First-principles data

L12 FePd3 [Pm-3m], at 5 GPa
functional: r²SCAN+rVV10
DOS within ~0.2 eV of EF: 0.597 states/eV per atom
Fermi velocity averaged over the Fermi surface: 3.974 10⁵ m/s
spin polarisation of the electronic states near the Fermi level: -46.95 %
maximum atom-resolved spin moment: 3.478 μ_B
lab value: FePd3 (Pm-3m) at ambient pressure: ordered moment = 3 μB (for Fe, atomically ordered, neutron diffraction)

chalcopyrite SnZnN2, under uniaxial strain of +2% in the [001] direction, other dimensions fixed
functional: PET-MAD-S 1.6 (machine-learned potential)
strain energy: 3.431 meV/atom
uniaxial stress (+ tensile, − compressive): 4.075 GPa

B1 InN
functional: DFT (r2SCAN)
lattice constant a: 4.655 Å
crystallographic density Dx: 8.482 g/cc
mean NN distance: 2.328 Å
average nearest-neighbor distance around N (CN = 6): 2.328 Å
lab value: InN (hexagonal, P63mc): density = 6.89 g/cm³

CdSiN2 [I-42d], -2.4% biaxial strain in the (001) plane
functional: optB88-vdW
atomic volume: 11.9 Å³ per atom

Mo3TiN4 [P-3m1, trigonal]
functional: hybrid DFT (HSE06)
elastic tensor component C44: 244.0 GPa
VRH Poisson's ratio: 0.244
speed of sound (longitudinal, polycrystalline): 8.985 km s⁻¹
transverse sound velocity vt of the polycrystalline aggregate: 5.229 km s⁻¹
θD^el: 810.4 K

HfOsCoGa [F-43m], on the lattice of HfFeCoGa
functional: DFT (r2SCAN)
DOS within ~0.2 eV of EF: 0.162 states/eV per atom
Fermi velocity averaged over the Fermi surface: 2.323 10⁵ m/s
maximum atom-resolved spin moment: 0.000 μ_B

Hf3Se2 [I4/mmm, tetragonal], +0.5% [110] uniaxial strain
functional: HSE06+D3(BJ)
DOS within ~0.2 eV of EF: 0.260 states/eV per atom
strain energy: 0.492 meV/atom
uniaxial stress (+ tensile, − compressive): 1.540 GPa

GdGeO [C2/m, monoclinic], at the lattice parameters of GdSiO
functional: DFT (PBEsol)
Γ-point frequency of the computational cell's topmost phonon branch: 490.6 1/cm
maximum atom-resolved spin moment: 6.799 μ_B

SrAl2Te4 [I422]
functional: WC
computed VBM–CBM gap: 1.38 eV

3R-WS2
functional: hybrid DFT (HSE06)
computed VBM–CBM gap: 1.56 eV
lab value: optical gap = 2.07 eV (3R)

Zn5CaTe6 [P-31m, trigonal]
functional: PET-OMat-S (machine-learned potential)
remark: doubtful: the cell and its end members may not have kept one structure
mixing energy relative to CaTe and ZnTe in the P63/mmc structure: 39.58 meV/atom

β-KrF2 [P42/mnm]
functional: DFT (r2SCAN)
computed lowest direct band-gap energy E_dir: 3.498 eV

Ga2In2NP2As [Pmm2, orthorhombic]
functional: DFT (LDA)
formation enthalpy: -0.20 eV/atom

LiO [P42/mnm]
functional: hybrid DFT (HSE06)
atomic volume: 9.7 Å³ per atom
lab value: LiO (P63/mmc): volume = 8.37 Å³/atom (diffraction)

Al2MgO4 [Cmcm, orthorhombic], +1% [001] uniaxial strain
functional: r²SCAN+D3(BJ)-ATM
strain energy: 0.986 meV/atom
uniaxial stress (+ tensile, − compressive): 3.702 GPa

SnSi3 [Cm]
functional: DFT (r2SCAN)
remark: without LO-TO splitting
highest phonon wavenumber at q = 0 (without LO–TO splitting): 489 1/cm

ZnCd3Se4 [P3m1, trigonal], at the lattice parameters of Cd3ZnS4
functional: HISS
computed lowest direct band-gap energy E_dir: 2.390 eV

TiS [P-6m2, hexagonal]
functional: GFN1-xTB (tight binding)
DOS within ~0.2 eV of EF: 2.166 states/eV per atom
Fermi velocity averaged over the Fermi surface: 0.593 10⁵ m/s

NiCo [R-3m, rhombohedral]
functional: optB86b-vdW
total magnetic moment per atom: 1.12 Bohr magnetons per atom
lab value: NiCo (alloy, Fm-3m): saturation moment per atom = 1.235 μB (magnetic induction)

GaInCa2As2 [P4mm, tetragonal], under 3 GPa
functional: hybrid DFT (HSE06)
lowest zone-center optical phonon frequency (negative if imaginary): 51.70 1/cm

Al3AgY3Si2 [P-62m, hexagonal]
functional: DFT (LDA)
atomic volume: 18.9 Å³ per atom

Ba5Sb2OTe [P4/mmm]
functional: N12
lowest zone-center optical phonon frequency (negative if imaginary): -47.51 1/cm

Mg4K2Cs2SbAs3 [I4mm, tetragonal], (001) plane strained biaxially by +1.5%
functional: mBEEF
atomic volume: 31.6 Å³ per atom

GaPt2Zr [P63/mmc, hexagonal]
functional: optB88-vdW
atomic volume: 17.6 Å³ per atom

HfSn2Te6 [C2/m, monoclinic]
functional: optPBE-vdW
DOS within ~0.2 eV of EF: 0.630 states/eV per atom

Ru3Ta2Y [P4/mmm, tetragonal]
functional: OFR2
DOS within ~0.2 eV of EF: 0.720 states/eV per atom

RhAuO2 [P63/mmc, hexagonal]
functional: N12
directional harmonic mean hole mass ⟨1/mh*⟩⁻¹: 3.544 m₀
G_Hill: 54.07 GPa
Young's modulus (Voigt–Reuss–Hill average): 147.6 GPa
elastic tensor component C11: 252.1 GPa
elastic tensor component C12: 113.3 GPa

SrAgF4 [I4/mcm]
functional: vdW-DF-cx
DOS within ~0.4 eV of EF: 0.451 states/eV per atom

InAlSb2 [P-4m2, tetragonal]
functional: DFT (r2SCAN)
crystallographic density Dx: 4.974 g/cc
mean NN distance: 2.724 Å
average nearest-neighbor distance around In (CN = 4): 2.818 Å
average nearest-neighbor distance around Al (CN = 4): 2.693 Å

PdPt6Ti [P4/mmm, tetragonal]
functional: MACE-MPA-0 (machine-learned potential)
elastic tensor component C44: 108.6 GPa
VRH Poisson's ratio: 0.345
speed of sound (longitudinal, polycrystalline): 4.420 km s⁻¹
transverse sound velocity vt of the polycrystalline aggregate: 2.148 km s⁻¹
θD^el: 288.5 K

VCa2O3 [Immm, orthorhombic], +0.8% [010] uniaxial strain
functional: r²SCAN+D3(BJ)
maximum atom-resolved spin moment: 2.321 μ_B
strain energy: 0.669 meV/atom
uniaxial stress (+ tensile, − compressive): 2.186 GPa

Hf3N4 [C2/m, monoclinic], (001) plane strained biaxially by -2.25%
functional: rSCAN
computed lowest direct band-gap energy E_dir: 1.263 eV
lab value: unstrained Hf3N4 (I-43d): band gap = 1.8 eV (at an unstated temperature, by x-ray absorption and emission)